Compound, Space group, Case, Theory, Remark, Result, expt.
monoclinic PtSeTe, "C2/m, monoclinic", "(0 1 0) face, d_slab = 6.0 Å", DFT-r2SCAN, -, WF 5.3 eV, -
rhombohedral Ga4Al3Sb7, "R3, rhombohedral", "neutral copper interstitial (Cu_i), 28-atom supercell, elemental reference states", DFT-PBEsol, -, energy of formation 1.6 eV, -
cubic Ta4InSe4S4, "F-43m, cubic", "(0 0 1) face, d_slab = 15.6 Å", DFT-r2SCAN, -, electronic density of states near the Fermi level (within about 0.2 eV) 0.362 states/eV per atom, -
monoclinic Lu5Ir2, "C2/c, monoclinic", "(0 0 1) face, d_slab = 10.4 Å", DFT-r2SCAN, -, computed band gap 0.0 eV, -
trigonal GaAlTeSe, "P3m1, trigonal", "neutral selenium-site vacancy (VSe) (site 1 of 4), simulation box of 48 atoms", r2SCAN+D3(BJ), -, average outward displacement of the defect's nearest neighbors -0.040 Å; maximum host-atom displacement Δr_max 0.741 Å, -
tetragonal Ca3In12Sn, "P4/mmm, tetragonal", "thallium-on-indium substitution (TlIn) (site 1 of 5), 1 in every 24 substituted", DFT-r2SCAN, -, electronic density of states near the Fermi level (within about 0.4 eV) 0.451 states/eV per atom, -
Cs2NiBi2, Cmcm, -, DFT-r2SCAN, -, ΔH_f -0.3 eV atom⁻¹, -
monoclinic Mo3VS6Se2, "Cm, monoclinic", "neutral sulfur-site vacancy (v_S) (site 6 of 6), 24-atom supercell, elemental reference states", DFT-r2SCAN, doubtful: it includes the strain energy of another functional's geometry, energy of formation 2.8 eV, -
α-NaAlH4, -, "neutral sodium-site vacancy (VNa), 60-atom supercell, elemental reference states", DFT-r2SCAN, -, energy of formation 4.5 eV, -
orthorhombic In2MnTeO8, "Cmmm, orthorhombic", "(0 1 0) face, d_slab = 10.4 Å", DFT-r2SCAN, -, EA 6.6 eV, -
monoclinic Pd3Au8, "C2/m, monoclinic", "neutral native gold interstitial (Au_i), simulation box of 33 atoms", HSEsol, -, electronic density of states near the Fermi level (within about 0.4 eV) 0.238 states/eV per atom, -
monoclinic Ga2AsSb, "P2_1, monoclinic", "(1 0 0) face, d_slab = 7.6 Å", DFT-HSE06, doubtful: this k-mesh is coarse for a metal, ionization potential 4.4 eV, -
orthorhombic SrSi6, "Cmcm, orthorhombic", "nickel-on-silicon substitution (NiSi) (site 2 of 3), 1 in every 36 substituted", WC, -, electronic density of states near the Fermi level (within about 0.4 eV) 0.308 states/eV per atom, -
Hf2NiSi2, P4/mbm, -, DFT-HSE06, -, elastic modulus C33 278.1 GPa; elastic modulus C44 140.2 GPa; highest zone-center phonon frequency of the computed cell 457.5 cm^-1; Poisson's ratio (Voigt–Reuss–Hill average) 0.245; polycrystalline P-wave velocity 5.514 km/s; transverse acoustic velocity v_T in polycrystalline form 3.203 km/s, -
low-pressure Mg3BN3, -, -, DFT-HSE06, -, computed maximum gap around the Fermi energy 2.474 eV; computed E_LUMO − E_HOMO 2.474 eV, -
monoclinic Rb2Ag4S3, "C2/m, monoclinic", "lead-on-silver substitution (PbAg) (8-fold site), 6.25% Pb-doped", DFT-HSE06, -, computed maximum gap around the Fermi energy 1.069 eV; computed E_LUMO − E_HOMO 0.000 eV, -
monoclinic Ca2AuGe2, "C2/m, monoclinic", "titanium-on-calcium substitution (TiCa) (11-fold site), 1 in every 12 substituted", DFT-r2SCAN, -, electronic density of states near the Fermi level (within about 0.4 eV) 0.294 states/eV per atom, -
tetragonal TiPtAu, "I4mm, tetragonal", -, PET-MAD-S 1.6 (machine-learned potential), -, elastic modulus C44 70.36 GPa; Poisson's ratio (Voigt–Reuss–Hill average) 0.369, -
trigonal ZrGe2O6, "P-31m, trigonal", "(11-20) face, d_slab = 9.8 Å", DFT-HSE06, -, ionization potential 8.7 eV, -
CrAl3, -, "(0001) slab, thickness: approx. 9 Å", DFT-HSE06, -, magnetic moment per atom 0.8 μ_B/atom, -
rhombohedral CsPbAs, "R3m, rhombohedral", "(0 1 0) face, d_slab = 19.6 Å", r2SCAN+rVV10, -, computed band gap 0.5 eV, -
monoclinic Ba3Zn2Sn2, "C2/m, monoclinic", "yttrium-on-barium substitution (YBa) (8-fold site), 1 in every 12 substituted", DFT-r2SCAN, -, unit-cell edge length a 12.49 Å; lattice constant b 5.008 Å; lattice parameter c 8.283 Å; average nearest-neighbor distance at the 8-coordinate dopant site 3.296 Å; change in cell volume per atom -2.784 %, -
rock-salt TiN, Fm-3m, "Pt substituting for Ti, 1 in 27", PET-OMat-S (machine-learned potential), -, energy of substitution 7.3 eV, -
Cu2CdGeSSe3, Cm, "(010) surface, 12.0 Å film", HSEsol, -, EA 4.5 eV, -
orthorhombic Cs2Te3, "Immm, orthorhombic", "(1 0 0) face, d_slab = 4.4 Å", HSEsol, -, EA 2.2 eV, -
Y6NiSb2, P-62m, "neutral Y vacancy (11-fold site), 27-atom cell", DFT-PBEsol, doubtful, net spin magnetisation per cell 0.000 μ_B; DOS spin polarization near E_F 0.29 %, -
trigonal Ru2Co4Cu, "P3m1, trigonal", "silver-on-ruthenium substitution (AgRu) (site 2 of 4), 8.33% Ag-doped", DFT-PBEsol, -, unit-cell edge length a 2.570 Å; lattice parameter c 28.47 Å; average nearest-neighbor distance at the 12-coordinate dopant site 2.638 Å; change in cell volume per atom 0.355 %, -
monoclinic W3Si5Ge, "C2, monoclinic", -, DFT-PBEsol, -, V/N 14 A^3/atom, -
tetragonal RbKNa2Se2, "P4mm, tetragonal", -, rSCAN, doubtful, hole effective mass m_h* harmonically averaged over directions 1.325 m0, -
Sr2PdAl, R3m, "(11-20) surface, 8.7 Å film", DFT-r2SCAN, -, γ_surf 0.7 J/m², -
monoclinic ScCuSnS3, "P2_1/m, monoclinic", "neutral helium interstitial (He_i), 36-atom supercell, elemental reference states", MS0, doubtful: it includes the strain energy of another functional's geometry, energy of formation 0.8 eV, -
tetragonal Y2Ge2O7, -, -, SevenNet-0+D3(BJ) (machine-learned potential), -, V/N 13 A^3/atom, "volume 13.01 Å³/atom (295 K, diffraction)"